Calculated properties

[PBE] Cd2STe (space group P-4m2): mean atomic volume = 31.4 Å³ per atom
[HSE06@PBE] C2Ca (space group I4/mmm), at 15 GPa: theoretical E_gap = 1.57 eV
[PET-OMAD-S (machine-learned potential)] cubic GeMg2: arithmetic mean of the Voigt and Reuss shear moduli = 35.30 GPa, Hill Young's modulus EH = 85.23 GPa, c11 = 95.54 GPa, c12 = 25.04 GPa, c44 = 35.33 GPa, Poisson's ratio (Voigt–Reuss–Hill average) = 0.207; vs experimental value: shear modulus 46.8 GPa (Voigt average from measured stiffnesses), C11 117.9 GPa (sound velocities), C12 23 GPa, C44 47 GPa (single crystal, 298 K, adiabatic)
[PET-OMAD-S (machine-learned potential)] zinc blende GaSb, at 4 GPa: longitudinal wave speed cL in a polycrystal = 4.120 km s⁻¹, speed of sound (shear waves, polycrystal) = 2.082 km s⁻¹, Debye temperature from elastic wave velocities = 232.8 K; vs experimental value: GaSb (F-43m) at ambient pressure: longitudinal speed of sound 4.26 km/s (298 K), transverse speed of sound 2.52 km/s, Debye temperature 266 K (referred to 0 K)
[PBE] CsCl-type RuSc, +0.5% biaxial strain in the (001) plane: DOS within ~0.2 eV of EF = 0.952 states/eV per atom, Fermi-surface average of vF = 5.088 10⁵ m/s, strain energy Es = 0.671 meV per atom, mean in-plane stress σ∥ (positive = tensile) = 1.258 GPa
[LDA] CdIn2 (space group Fm-3m): c44 = 7.14 GPa, Poisson's ratio (Voigt–Reuss–Hill average) = 0.436, longitudinal wave speed cL in a polycrystal = 2.792 km s⁻¹, speed of sound (shear waves, polycrystal) = 0.941 km s⁻¹, Debye temperature from elastic wave velocities = 108.5 K
[LDA] MoRuTaW (space group F-43m): DOS within ~0.2 eV of EF = 0.777 states/eV per atom, Fermi-surface average of vF = 3.974 10⁵ m/s
[PET-OMAD-S (machine-learned potential)] Nb2Fe2SbAs (space group P-4m2): bulk modulus K = 171 GPa
[r2SCAN] beta-AlLi (space group Fd-3m), at 15 GPa: mean atomic volume = 13.0 Å³ per atom
[LDA] cubic BAs (space group F-43m), -1.5% biaxial strain in the (001) plane: conduction-band effective mass = 0.29 m0
[GW (G0W0 from PBE)] B3 BeSe, +2.4% uniaxial strain along [110], other dimensions held: theoretical E_gap = 3.64 eV; vs experimental value: unstrained BeSe (F-43m): band gap 4.0 eV
[PET-OMat-S (machine-learned potential)] Al4As3P (space group P-43m): mean atomic volume = 22.8 Å³ per atom
[PET-OMAD-S (machine-learned potential)] cubic CTa, at 6 GPa: longitudinal wave speed cL in a polycrystal = 6.059 km s⁻¹, speed of sound (shear waves, polycrystal) = 3.300 km s⁻¹, Debye temperature from elastic wave velocities = 496.7 K; vs experimental value: CTa (Fm-3m) at ambient pressure: Debye temperature 616 K (calorimetric, per gram-atom basis, average or preferred value, low-temperature heat capacity)
[PBEsol] auricupride (AuCu3), at 12 GPa (remark: without LO-TO splitting): highest-frequency Γ mode without LO–TO splitting = 261 1/cm
[PET-MAD-S 1.6 (machine-learned potential)] Al2InN3 (space group P3m1), -1.5% biaxial strain in the (0001) plane: mean atomic volume = 11.8 Å³ per atom
[PET-OMAD-S (machine-learned potential)] rock salt PbTe (space group Fm-3m): bulk modulus K = 39 GPa; vs experimental value: bulk modulus 39.8 GPa